Formula; Space group; experiment; Method; Magnetic moment per atom [μB/atom]
trigonal KPuF6; P-31c; -; r²SCAN; 0.4
Y6RhSe5; C2/m; -; r²SCAN; 0.0
Ag3Br2Cl4; C2/m; -; r2SCAN+rVV10; 0.0
rhombohedral Sc2Ru3Cu; R-3m; -; r²SCAN; 0.1
trigonal K2LiFeH6; P-3m1; -; r²SCAN; 0.0
spinel MnCr2S4; -; saturation moment per atom = 0.1857 μB (powder, 4.2 K, magnetisation); r²SCAN; 0.9
C8H20Cl4CuN2O4; P21/c; -; r2SCAN+rVV10; 0.0
rhombohedral CaMg3Ni8; R3m; -; r²SCAN; 0.2